DFT results

Crystal & Symmetry & Functional & Volume [Å³ per atom] & experiment \\
\hline
LiSH (lithium hydrosulfide) & Ama2, orthorhombic & PBE0 & 16 & volume = 15.90 Å³/atom (diffraction) \\